Calculated properties

Q: What does OFR2 give for Pt substituting for Ni (site 1 of 3) in Ca2Ni3P4 [P-4m2] (1 in 12) (remark: doubtful: it includes the strain energy of another functional's geometry)?
A: The energy of substitution is 0.21 eV.

Q: What does rev-vdW-DF2 give for triclinic TlAsS2 [P-1, #2]?
A: The hole effective mass mh* harmonically averaged over directions is 0.489 mₑ.

Q: What does r2SCAN meta-GGA give for hexagonal PdNiGe [P-62m, #189]?
A: The calculated band-gap energy is 0.00 eV.

Q: What does r2SCAN meta-GGA give for Ti5Nb [Amm2]?
A: The density of states within about 0.2 eV of the Fermi energy is 1.187 states/eV per atom.

Q: What does optB88-vdW give for a palladium dopant on a silicon site in tetragonal ditantalum silicide [I4/mcm, #140] (1 out of 8) (remark: doubtful: it includes the strain energy of another functional's geometry)?
A: The energy of substitution is 0.84 eV.

Q: What does HSE06 hybrid DFT give for the (110) face of monoclinic Ba2Hf3O8 [C2/m, #12] (17.1 Å thin film)?
A: The calculated band-gap energy is 4.83 eV.

Task: estimate the r2SCAN meta-GGA result for a neutral zinc-on-palladium antisite (next to 2 Hf, 4 Pd and 6 Zn) in orthorhombic HfPd6Zn5 [Cmmm, #65] (36-atom supercell, elemental reference states).
Answer: defect formation enthalpy ΔHf 1.51 eV

Q: What does vdW-DF2 give for a sheet of TaWReS6 [Cm] (1 layer)?
A: The cleavage energy is 0.31 J m⁻².

Q: What does r2SCAN meta-GGA give for rhombohedral ZnCu4NiSe8 [R3m, #160]?
A: The average volume per atom is 19.2 A^3/atom.

Task: estimate the HSE06 hybrid DFT result for antiperovskite Ca3SnO [Pm-3m].
Answer: calculated widest band gap in the vicinity of the Fermi level 0.437 eV and calculated energy of the lowest unoccupied state relative to the highest occupied state 0.437 eV

Q: What does TASK give for a 2D sheet of 14H-lead iodide (2 ML)?
A: The calculated band-gap energy is 3.88 eV.
When PbI2 (R-3m) is measured, the band gap is 2.98 eV (film, 1 layer, scanning tunnelling spectroscopy).

Task: estimate the HSE06 hybrid DFT result for the (100) surface of Mn2CoAl2B2 [Cmmm] (4.3 Å film).
Answer: calculated band-gap energy 0.00 eV

Task: estimate the PBEsol+D3 result for triclinic K2NaPb2Cl8 [P-1, #2].
Answer: density of states within about 0.4 eV of the Fermi energy 0.313 states/eV per atom

Task: estimate the r2SCAN+rVV10 result for a copper dopant on a rhodium site in cubic ZrRh3B [Pm-3m, #221] (1 out of 24).
Answer: energy of substitution 2.18 eV

Task: estimate the HSE06 hybrid DFT result for a (010) film of YAlO3 (about 11 Å thick (on the ordered crystal's own axes), with S for the outermost O).
Answer: calculated smallest valence-to-conduction band gap at the same k-point 3.088 eV

Q: What does r2SCAN+D3(BJ) give for Ba3Ru2O7 [I4/mmm] (remark: doubtful: it includes the strain energy of another functional's geometry)?
A: The heat of formation is -2.23 eV per atom.

Task: estimate the MS0 result for rhombohedral ordered BaSi0.25Ge1.75 [R3, #146] (remark: doubtful: it includes the strain energy of another functional's geometry).
Answer: heat of formation -0.50 eV per atom

Q: What does HSE06+D3(BJ) give for orthorhombic Hf4Ni4Bi3Sb [Fmm2, #42] (remark: doubtful: it includes the strain energy of another functional's geometry)?
A: The heat of formation is -0.41 eV per atom.

Task: estimate the r2SCAN meta-GGA result for a tellurium dopant on an arsenic site in trigonal Ga6N2P3As [P3m1, #156] (1 out of 4).
Answer: a-axis lattice constant 3.694 Å, cell length c 18.12 Å, average bond length at the dopant site (4 nearest neighbors) 2.587 Å and volumetric strain based on volume per atom 1.742 %

Task: estimate the HSE06 hybrid DFT result for a film with its surfaces parallel to the (010) planes of LuYO4 (thickness t ≈ 7 Å (ordered-cell indices)).
Answer: CBM depth below vacuum 1.22 eV

Q: What does HSE12s give for monoclinic Ba4PI5 [C2/m, #12]?
A: The calculated band-gap energy is 2.40 eV.

Q: What does PET-OMat-S (machine-learned potential) give for a neutral copper monovacancy in cubic Hf2FeCu [Fm-3m, #225] (32-atom supercell, elemental reference states)?
A: The defect formation enthalpy ΔHf is 0.65 eV.

Q: What does DFT-LDA give for trigonal Al6AsN5 [P31m, #157] (remark: doubtful)?
A: The hole effective mass mh* harmonically averaged over directions is 1.605 mₑ.

Q: What does MN12-SX give for tetragonal zircon BiVO4 [I41/amd]?
A: The calculated band-gap energy is 4.05 eV.